compound & symmetry & experiment & method & result \\
\hline
Co$_2$MgNa$_3$O$_6$ & C2 & - & r2SCAN+U & electron density-of-states effective mass 7.2 m0; electron effective density of states (Nc) at 300 K 4.8e+20 cm⁻³; energy difference from the first conduction band to the next with the same spin 0.03 eV; effective mass of holes 4.8 m0; density of states effective mass of holes 7.0 m0; effective valence band density of states (300 K) 4.6e+20 cm⁻³ \\
Ba2LaCu5S6 & C2/m & - & DFT-r2SCAN & VB1–VB2 splitting 0.02 eV \\
Ag$_2$Cl$_4$Pb & C2/m & - & r2SCAN+rVV10 & mean Bader atomic volume of silver 21.2 Å^3; mean Bader atomic volume of lead 24.3 Å^3; mean Bader atomic volume of chlorine 29.5 Å^3 \\
alpha-La$_2$S$_3$ & - & volume = 25.78 Å³/atom (diffraction) & r2SCAN+rVV10 & mean atomic volume 25 Å³ per atom \\